DFT results

Task: estimate the HSE06 result for cadmoselite (CdSe).
Answer: theoretical direct band gap 1.635 eV
When it is measured, the band gap is 1.74 eV (α, 298 K).

Task: estimate the PBEsol result for ordered Ge₀.₂₅Si₀.₇₅ (space group Fmm2).
Answer: Debye temperature from elastic constants 452.4 K

Task: estimate the PBEsol result for LiF (space group Fm-3m) (at 20 GPa) (remark: without LO-TO splitting).
Answer: highest Γ-point phonon frequency 476 cm⁻¹
Experiment gives LiF (Fm-3m) at ambient pressure a highest zone-centre phonon of 305.2 cm⁻¹.

Task: estimate the PET-OMat-S (machine-learned potential) result for AlPS4 (space group I-4).
Answer: bulk elastic modulus 21 GPa

Q: What does r2SCAN give for AuIn2 (space group Fm-3m) (at 2 GPa)?
A: The electron-phonon resistivity at 300 K is 6.9 μΩ·cm.
Experiment gives AuIn2 (Fm-3m) at ambient pressure a resistivity of 6.3 μΩ cm (273 K).

Task: estimate the PET-OMAD-S (machine-learned potential) result for CaLa3 (space group Pm-3m).
Answer: transverse sound velocity vt of the polycrystalline aggregate 1.242 km/s and Debye temperature from elastic constants 126.0 K

Q: What does PBE give for intermetallic WMo₂ (space group P3̄m1)?
A: The electronic DOS in a window of about ±0.2 eV centered on the Fermi energy is 0.554 states/eV per atom and the mean Fermi velocity ⟨vF⟩ is 7.622 10⁵ m/s.

Task: estimate the PBEsol result for YCu (space group Pm-3m).
Answer: elastic stiffness coefficient c44 40.15 GPa, free-carrier plasma energy averaged over all directions 5.219 eV, ⟨ρλ⟩ (orientational average) 11.19 10⁻¹⁶ Ω m², polycrystalline Poisson's ratio ν (Hill average) 0.290, polycrystalline longitudinal elastic wave velocity vl 4.526 km/s and transverse sound velocity vt of the polycrystalline aggregate 2.460 km/s
In the lab, YCu (Pm-3m) shows a C44 of 32.3 GPa (300 K, experiment quoted from Morris et al. 2004) and a Poisson's ratio of 0.3 (from measured elastic constants).

Q: What does PBEsol give for NaCl-type SnAs?
A: The cell volume per atom is 23.3 Å³/atom.

Task: estimate the r2SCAN result for hcp Zn.
Answer: electron-phonon resistivity at 300 K 5.9 μΩ·cm
In the lab, it shows a resistivity of 5.92 μΩ cm (hcp, 293 K).

Q: What does PBEsol give for delafossite GaCuO₂ (ε_[0001] = +2.4%, uniaxial)?
A: The mean lateral strain ε_lat is -0.695 %.

Q: What does PBEsol give for TaWMoRu (space group F-43m)?
A: The lowest optical phonon frequency at Γ (imaginary shown as negative) is 121.9 cm⁻¹, the electron-phonon mass enhancement parameter λ is 0.999 and the mean free path of electrons at 300 K is 2.954 nm.

Task: estimate the PBEsol result for GaBAs2 (space group P-4m2) (-3.6% uniaxial strain along [110]).
Answer: mean lateral strain ε_lat 1.146 %

Q: What does PBEsol+D3 give for hexagonal Li₃P ((0001) plane strained biaxially by -2%)?
A: The E_strain is 5.005 meV/atom and the average in-plane stress (σxx + σyy)/2 (tensile > 0) is -2.989 GPa.

Task: estimate the PBEsol result for NaInS2 (space group R-3m).
Answer: elastic stiffness coefficient c13 26.36 GPa, elastic stiffness coefficient c33 75.35 GPa, elastic stiffness coefficient c44 27.18 GPa, polycrystalline Poisson's ratio ν (Hill average) 0.249, polycrystalline longitudinal elastic wave velocity vl 4.779 km/s and transverse sound velocity vt of the polycrystalline aggregate 2.764 km/s

Task: estimate the r2SCAN result for InAl3P2As2 (space group P-4m2).
Answer: direction-averaged hole mass mh (harmonic mean) 0.293 m_e